AM05 gives tetragonal Ti₂Rh (I4/mmm) (remark: without LO-TO splitting) an ω_max(Γ) of 349 cm⁻¹. As measured, unstrained GaAs (F-43m) has a highest zone-centre phonon of 267.5 cm⁻¹ (zone-centre TO phonon). optPBE-vdW gives ZB GaAs (under +6.75% shear between [001] and [110]) (remark: without LO-TO splitting) an ω_max(Γ) of 259 cm⁻¹.